Calculated properties

| compound | space group | system | method | cell volume per atom [Å³ per atom] | observed |
|---|---|---|---|---|---|
| AcCl2F | P63/mmc | - | optB86b-vdW | 25.6 | - |
| KLi₂NbO₄ | P6₃cm | - | r²SCANh | 14.4 | - |
| LiSn₂Te₃ | P3₁12 | - | r²SCAN | 29.4 | - |
| LiTiVO₄ | Cmc2₁ | - | r²SCAN+U | 10.1 | - |
| Na₄TlCl₅ | C2/m | - | r²SCAN+rVV10 | 23.8 | - |
| RbVHSe | P4/mmm | - | r²SCAN+rVV10 | 21.2 | - |
| Ra2MnCl6 | R-3 | - | r²SCAN | 27.8 | - |
| VTcF7 | Cmmm | - | r²SCAN+U | 13.5 | - |
| NaZnN | P-6m2 | - | r²SCAN | 13.7 | - |
| MgMoO₃(SeO₃) | R3̄ | - | r²SCAN+U | 13.9 | - |
| K₂ReI₂Cl₄ | I4/m | - | r²SCAN+rVV10 | 30.5 | - |
| CoMnS2 | Pmn21 | - | r²SCAN | 19.5 | - |
| CaNi₂Ge₂ | I4/mmm | - | GGA-PBEsol | 16.1 | - |
| L12 Mn₃Pt | Pm3̄m | - | GGA-PBE | 12.9 | volume 14.08 Å³/atom (diffraction) |
| YSbOSe₂ | C2/m | - | r²SCAN | 23.0 | - |
| ThIr | Pnma | - | GGA-PBE | 23.7 | - |
| Li₂Hf₃Os₂In₂ | I4/mmm | - | r²SCAN | 18.5 | - |
| RbKPbO₃ | C2/c | - | r²SCAN | 19.8 | - |
| RhPdPb | Pnma | - | r²SCAN | 17.3 | - |
| Ca₂AsH | R3̄m | - | r²SCAN | 22.9 | - |
| LuSeCl | P2₁/m | - | r²SCAN | 25.1 | - |
| Fe2O(PO4) | I41md | - | HSE | 11.2 | Fe2O(PO4) (I41/amd): volume 11.13 Å³/atom (17 K, diffraction) |
| Na₃Ba₂SrP₃ | P6̄2m | - | HSEsol | 27.4 | - |
| YOsB₂ | Pnma | nonmagnetic calculation | r²SCAN | 12.4 | - |